DFT results

## Li3CeBi2 (P-3m1, trigonal), biaxially strained by +1.5% in the (10-10) plane
PBEsol results
length of lattice vector c: 7.480 Å
mass density: 6.809 g/cm3
mean NN distance: 2.886 Å
minimum first-shell distance around Ce: 3.269 Å
longest Ce–X distance (X = first-shell neighbor): 3.792 Å
strain perpendicular to the (10-10) plane: -0.769 %
expt.: unstrained Li3CeBi2 (P-3m1): a = 4.679, c = 7.478 Å (200 K, diffraction)

## chalcopyrite AgInS2, uniaxial strain ∥ [100]: +1%
HSE06 results
length of lattice vector c: 11.30 Å
mass density: 4.789 g/cm3
mean NN distance: 2.503 Å
minimum first-shell distance around S: 2.476 Å
longest S–X distance (X = first-shell neighbor): 2.585 Å
average transverse strain: -0.415 %
expt.: unstrained AgInS2 (chalcopyrite, I-42d): a = 5.828, c = 11.19 Å (298 K, low-temperature form), density 5 g/cm³ (X-ray)

## Mn2PtGe (P4/mmm, tetragonal), uniaxial strain ∥ [100]: -1.2%
r2SCAN results
length of lattice vector c: 3.881 Å
mass density: 10.55 g/cm3
mean NN distance: 2.744 Å
minimum first-shell distance around Mn: 2.744 Å
longest Mn–X distance (X = first-shell neighbor): 2.767 Å
average transverse strain: 0.445 %

## PdF4 (Fdd2), +2.4% biaxial strain in the (001) plane
r2SCAN results
remark: doubtful: two programs disagree under PBEsol
length of lattice vector c: 5.614 Å
expt.: PdF4 (Fdd2): c = 5.84 Å (296 K, X-ray powder diffraction, on the paper's own axes)

## BaPb3O4 (I4mm), -0.75% uniaxial strain along [100]
r2SCAN results
length of lattice vector c: 10.10 Å
mass density: 7.966 g/cm3
mean NN distance: 2.335 Å
minimum first-shell distance around Ba: 2.549 Å
longest Ba–X distance (X = first-shell neighbor): 2.549 Å
average transverse strain: 0.523 %

## TaPt (P4/nmm, tetragonal), biaxially strained by -1.5% in the (100) plane
r2SCAN results
length of lattice vector c: 5.880 Å
mass density: 18.88 g/cm3
mean NN distance: 2.690 Å
minimum first-shell distance around Ta: 2.690 Å
longest Ta–X distance (X = first-shell neighbor): 3.414 Å
strain perpendicular to the (100) plane: 2.037 %

## Ta5Fe (P4/mmm), +2.4% biaxial strain in the (100) plane
r2SCAN results
length of lattice vector c: 10.09 Å
mass density: 15.44 g/cm3
mean NN distance: 2.793 Å
minimum first-shell distance around Ta: 2.725 Å
longest Ta–X distance (X = first-shell neighbor): 3.530 Å
strain perpendicular to the (100) plane: -2.605 %

## NaLiTeO4 (I-4, tetragonal)
HSE06 results
remark: doubtful: two programs disagree under PBEsol
length of lattice vector c: 8.108 Å

## NaMg2AlS4 (I-42m), +2.4% biaxial strain in the (100) plane
r2SCAN results
length of lattice vector c: 10.39 Å
mass density: 2.034 g/cm3
mean NN distance: 2.374 Å
minimum first-shell distance around Mg: 2.474 Å
longest Mg–X distance (X = first-shell neighbor): 2.491 Å
strain perpendicular to the (100) plane: -2.665 %

## GaBP2 (P3m1, trigonal), biaxially strained by +2.4% in the (10-10) plane
r2SCAN results
length of lattice vector c: 6.062 Å
mass density: 3.611 g/cm3
mean NN distance: 2.100 Å
minimum first-shell distance around P: 2.013 Å
longest P–X distance (X = first-shell neighbor): 2.399 Å
strain perpendicular to the (10-10) plane: -0.886 %

## Al3B2P4Sb (R3m)
r2SCAN results
remark: doubtful: two programs disagree under PBEsol
length of lattice vector c: 46.79 Å

## Mg2CdZn3O6 (P3m1, trigonal), biaxially strained by +1.6% in the (10-10) plane
r2SCAN results
length of lattice vector c: 15.29 Å
mass density: 6.088 g/cm3
mean NN distance: 2.126 Å
minimum first-shell distance around Zn: 2.106 Å
longest Zn–X distance (X = first-shell neighbor): 2.196 Å
strain perpendicular to the (10-10) plane: -1.264 %

## MgZnTe2 (P-4m2, tetragonal), biaxially strained by +1% in the (100) plane
r2SCAN results
length of lattice vector c: 6.400 Å
mass density: 4.545 g/cm3
mean NN distance: 2.706 Å
minimum first-shell distance around Te: 2.674 Å
longest Te–X distance (X = first-shell neighbor): 2.795 Å
strain perpendicular to the (100) plane: -0.712 %

## Cd4SSe2Te (R3m, rhombohedral), biaxially strained by -2% in the (10-10) plane
r2SCAN results
length of lattice vector c: 41.98 Å
mass density: 5.513 g/cm3
mean NN distance: 2.620 Å
minimum first-shell distance around Cd: 2.519 Å
longest Cd–X distance (X = first-shell neighbor): 2.804 Å
strain perpendicular to the (10-10) plane: 2.165 %

## Ga4TeS3 (P3m1), -2.25% biaxial strain in the (0001) plane
r2SCAN+D3(BJ) results
remark: doubtful
length of lattice vector c: 16.06 Å
strain perpendicular to the (0001) plane: 1.178 %

## B6P2AsSb3 (P3m1, trigonal), biaxially strained by -0.8% in the (10-10) plane
r2SCAN results
length of lattice vector c: 17.19 Å
mass density: 5.243 g/cm3
mean NN distance: 2.070 Å
minimum first-shell distance around B: 1.944 Å
longest B–X distance (X = first-shell neighbor): 2.281 Å
strain perpendicular to the (10-10) plane: 0.220 %

## HfW2O8 (P-3m1, trigonal)
HSE06+D3 results
remark: doubtful: two programs disagree under rVV10
length of lattice vector c: 6.191 Å

## InSn (P4/mmm, tetragonal), uniaxial strain ∥ [100]: +1%
r2SCAN results
remark: doubtful: the k-mesh, or the interpolation on it, may be too coarse
length of lattice vector c: 5.240 Å
mass density: 7.169 g/cm3
mean NN distance: 3.194 Å
minimum first-shell distance around Sn: 3.194 Å
longest Sn–X distance (X = first-shell neighbor): 3.468 Å
average transverse strain: -0.258 %

## Al2BP2As (P3m1, trigonal), biaxially strained by -0.5% in the (10-10) plane
r2SCAN results
length of lattice vector c: 9.172 Å
mass density: 3.068 g/cm3
mean NN distance: 2.182 Å
minimum first-shell distance around P: 1.964 Å
longest P–X distance (X = first-shell neighbor): 2.346 Å
strain perpendicular to the (10-10) plane: 0.297 %

## SnZnSe2 (R3m, rhombohedral)
rev-vdW-DF2 results
remark: doubtful
length of lattice vector c: 23.96 Å

## Au2ZnSnS4 (I-42m, tetragonal)
r2SCAN results
remark: doubtful: two programs disagree under PBEsol
length of lattice vector c: 11.80 Å

## DyIrSi3 (I4mm), -2% uniaxial strain along [100]
PBEsol results
length of lattice vector c: 9.863 Å
mass density: 8.773 g/cm3
mean NN distance: 2.468 Å
minimum first-shell distance around Ir: 2.320 Å
longest Ir–X distance (X = first-shell neighbor): 2.355 Å
average transverse strain: 0.552 %

## HfZrGe2O8 (I-4m2, tetragonal), biaxially strained by +1.6% in the (100) plane
r2SCAN results
length of lattice vector c: 6.367 Å
mass density: 6.285 g/cm3
mean NN distance: 1.813 Å
minimum first-shell distance around Ge: 1.752 Å
longest Ge–X distance (X = first-shell neighbor): 1.757 Å
strain perpendicular to the (100) plane: -0.950 %

## CdZn3Te4 (R3m), +3% uniaxial strain along [11-20]
PBEsol results
length of lattice vector c: 42.67 Å
mass density: 5.716 g/cm3
mean NN distance: 2.648 Å
minimum first-shell distance around Zn: 2.623 Å
longest Zn–X distance (X = first-shell neighbor): 2.676 Å
average transverse strain: -0.894 %

## Ba3Hf2O7 (I4/mmm), +1.5% biaxial strain in the (100) plane
r2SCAN results
length of lattice vector c: 22.14 Å
mass density: 7.527 g/cm3
mean NN distance: 2.273 Å
minimum first-shell distance around Ba: 2.736 Å
longest Ba–X distance (X = first-shell neighbor): 2.993 Å
strain perpendicular to the (100) plane: -0.722 %

## Ru2Ga3 (I4/mmm), -0.75% uniaxial strain along [100]
r2SCAN results
length of lattice vector c: 14.28 Å
mass density: 9.942 g/cm3
mean NN distance: 2.572 Å
minimum first-shell distance around Ru: 2.551 Å
longest Ru–X distance (X = first-shell neighbor): 3.118 Å
average transverse strain: 0.233 %

## IrCo2Ga3 (P4/mmm, tetragonal)
r2SCAN results
remark: doubtful: two programs disagree under PBEsol
length of lattice vector c: 8.758 Å

## TlAsF6 (R-3, rhombohedral), biaxially strained by -3% in the (11-20) plane
r2SCAN results
length of lattice vector c: 7.299 Å
mass density: 5.615 g/cm3
mean NN distance: 1.881 Å
minimum first-shell distance around As: 1.739 Å
longest As–X distance (X = first-shell neighbor): 1.743 Å
strain perpendicular to the (11-20) plane: 1.932 %
expt.: unstrained TlAsF6 (R-3): c = 7.59 Å (powder XRD)

## Ba2GaAl (R3m, rhombohedral), biaxially strained by +4.5% in the (0001) plane
r2SCAN results
remark: doubtful: two programs disagree under PBEsol
length of lattice vector c: 27.61 Å
strain perpendicular to the (0001) plane: -0.821 %

## K2NiF4-type Ca2SiO4 (I4/mmm), -1% biaxial strain in the (100) plane
r2SCAN results
length of lattice vector c: 11.52 Å
mass density: 3.913 g/cm3
mean NN distance: 1.926 Å
minimum first-shell distance around Si: 1.765 Å
longest Si–X distance (X = first-shell neighbor): 1.797 Å
strain perpendicular to the (100) plane: 0.758 %
expt.: Ca2SiO4 (K2NiF4 type, I4/mmm): a = 3.564, c = 11.66 Å (synthesized at 22-26 GPa, powder X-ray diffraction); unstrained Ca2SiO4 (larnite (β), P21/c): density 3.33 g/cm³ (X-ray density)

## GeSi2 (I41/amd, tetragonal), uniaxial strain ∥ [100]: +2%
r2SCAN results
length of lattice vector c: 16.38 Å
mass density: 3.373 g/cm3
mean NN distance: 2.380 Å
minimum first-shell distance around Si: 2.361 Å
longest Si–X distance (X = first-shell neighbor): 2.416 Å
average transverse strain: -0.369 %

## La2SeF2Cl2 (R-3m, rhombohedral), uniaxial strain ∥ [1-100]: +1.2%
r2SCAN+D3(BJ) results
length of lattice vector c: 31.05 Å
mass density: 4.873 g/cm3
mean NN distance: 2.685 Å
minimum first-shell distance around La: 2.421 Å
longest La–X distance (X = first-shell neighbor): 2.447 Å
average transverse strain: -0.427 %